{"compound": "ScBi2SbS6", "space_group": "P1", "system": "-2.4% uniaxial strain along [001]", "method": "DFT (r2SCAN)", "lattice parameter a [angstrom]": 8.157, "unit cell dimension b [angstrom]": 8.186, "lattice parameter c [angstrom]": 7.956, "ρ_calc [g/cm3]": 4.918, "mean distance to the closest neighbouring atom [angstrom]": 2.552, "distance from sulfur to the closest atom in its first coordination shell [angstrom]": 2.464}
{"compound": "3R-MoS2", "space_group": "R3m", "system": "+3% uniaxial strain along [0001]", "lab value": "unstrained MoS2 (R3m): volume = 17.68 Å³/atom (diffraction)", "method": "GFN1-xTB (tight binding)", "remark": "doubtful: it relaxed to a cell whose proportions differ from the given one's by over 8%", "atomic volume [Å^3/atom]": 18.3}
{"compound": "I3BrCl4", "space_group": "Pm", "method": "PET-OMat-S+D3(BJ) (machine-learned potential)", "formation energy per atom [eV atom⁻¹]": -0.52}
{"compound": "ordered Sr0.5Ca0.5La2CSn", "space_group": "I4/mmm", "method": "HISS", "density of states within about 0.4 eV of the Fermi energy [states/eV per atom]": 0.147, "Γ-point frequency of the computational cell's topmost phonon branch [cm⁻¹]": 443.5}
{"compound": "Cu2HgIn2Se5", "space_group": "Cm", "method": "PBEsol+D3", "atomic volume [Å^3/atom]": 24.5}
{"compound": "Ba2ZnF6", "space_group": "P-3m1", "method": "hybrid DFT (HSE06)", "formation energy per atom [eV atom⁻¹]": -3.52}
{"compound": "RbNaCdSnS4", "space_group": "I-4", "method": "DFT (PBEsol)", "bulk elastic modulus [GPa]": 27}
{"compound": "ZrTi5N6", "space_group": "P4/mmm", "method": "DFT (r2SCAN)", "lattice parameter a [angstrom]": 3.051, "lattice parameter c [angstrom]": 12.90, "ρ_calc [g/cm3]": 5.734, "mean distance to the closest neighbouring atom [angstrom]": 2.093}